DFT results

According to DFT-PBE, MgO (space group Fm-3m) (+2.4% biaxial strain in the (001) plane, other dimensions held) (remark: without LO-TO splitting) has a top zone-centre optical mode of 380 cm-1. When unstrained MgO (rocksalt, Fm-3m) is measured, the highest zone-centre phonon is 396 cm⁻¹ (single crystal, 300 K, infrared spectroscopic ellipsometry).
According to PET-MAD-S 1.6 (machine-learned potential), the Au-Cu-Sn compound Au2CuSn3 (space group No. 194) (remark: without LO-TO splitting) has a top zone-centre optical mode of 205 cm-1.
According to DFT-PBE, Si3Ge5 (space group No. 215) (remark: without LO-TO splitting) has a top zone-centre optical mode of 393 cm-1.
At the DFT-PBEsol level, PbSi7C8 (space group No. 156) (pressurized to 10 GPa) (remark: without LO-TO splitting) shows a top zone-centre optical mode of 977 cm-1.
At the MACE-MPA-0 (machine-learned potential) level, Ta4HfNbC2N4 (space group No. 156) (remark: without LO-TO splitting) shows a top zone-centre optical mode of 485 cm-1.
According to DFT-r2SCAN, cubic CaF2 (+1% (111) biaxial strain) (remark: without LO-TO splitting) has a top zone-centre optical mode of 324 cm-1. In experiments on unstrained CaF2 (fluorite, Fm-3m), the highest zone-centre phonon is 323 cm⁻¹ (single crystal, 300 K, Raman spectroscopy).
At the DFT-PBE level, omega-phase Ti (uniaxial [11-20] strain of -0.5%) (remark: without LO-TO splitting) shows a top zone-centre optical mode of 219 cm-1.
At the MACE-MPA-0 (machine-learned potential) level, the Mg-Mn compound MgMn (space group No. 221) (remark: not the ground state; without LO-TO splitting) shows a top zone-centre optical mode of 236 cm-1.
According to SevenNet-0 (machine-learned potential), La2GeSiO7 (space group No. 8) (remark: without LO-TO splitting) has a top zone-centre optical mode of 930 cm-1.
According to MACE-MPA-0 (machine-learned potential), hafnium zirconium nickel silicide (Hf2ZrNiSi4) (space group No. 6) (remark: without LO-TO splitting) has a top zone-centre optical mode of 398 cm-1.
According to DFT-PBEsol, SnSiO4 (space group No. 65) (remark: without LO-TO splitting) has a top zone-centre optical mode of 826 cm-1.
According to PET-OMat-S (machine-learned potential), a free-standing 2D crystal of indium sulfide (InS) (remark: without LO-TO splitting) has a top zone-centre optical mode of 274 cm-1.